{"compound": "ordered Ge0.5Si0.5O2", "space_group": "C2221, No. 20", "system": "(001)-plane biaxial strain: +1%", "method": "DFT-PBEsol", "E_strain [meV atom⁻¹]": 0.353, "mean in-plane normal stress in the tension-positive convention [GPa]": 0.521}
{"compound": "B2 ZnAg", "method": "PW91", "mean atomic volume [Å^3/atom]": 16.0, "expt.": "volume 15.72 Å³/atom (diffraction)"}
{"compound": "Pb3STe2", "space_group": "P-3m1, No. 164", "method": "SevenNet-l3i5 (machine-learned potential)", "formation energy from the elements [eV per atom]": -0.45}
{"compound": "Y2Pt2BiSb", "space_group": "R3m, No. 160", "method": "DFT-PBEsol", "mean atomic volume [Å^3/atom]": 23.8}